* KAgZrF6 [P312, trigonal], P = 20 GPa: HSE12+SOC volume 13 A^3/atom
* r-BN [R3m, rhombohedral], (0001) biaxial strain, ε = +2%: r²SCAN+rVV10 volume 9 A^3/atom [experimental value: unstrained BN (F-43m): volume 5.91 Å³/atom (diffraction)]
* Ti2WNi [P4/mmm, tetragonal]: rVV10 volume 15 A^3/atom
* K2TlVSe4 [I-42m, tetragonal], uniaxially strained by +1% along [001]: PET-OMat-S+D3(BJ) (machine-learned potential) volume 29 A^3/atom
* Mn2Hg2SeTe3 [P3m1, trigonal]: r2SCAN (remark: not the ground state) volume 32 A^3/atom
* CGe2Si5 [I-42m, tetragonal]: GFN1-xTB (tight binding) volume 19 A^3/atom
* Ag5Al [P4/mmm], -0.75% uniaxial strain along [100]: r2SCAN volume 17 A^3/atom
* CoAu2In2 [P3m1, trigonal]: PBEsol volume 19 A^3/atom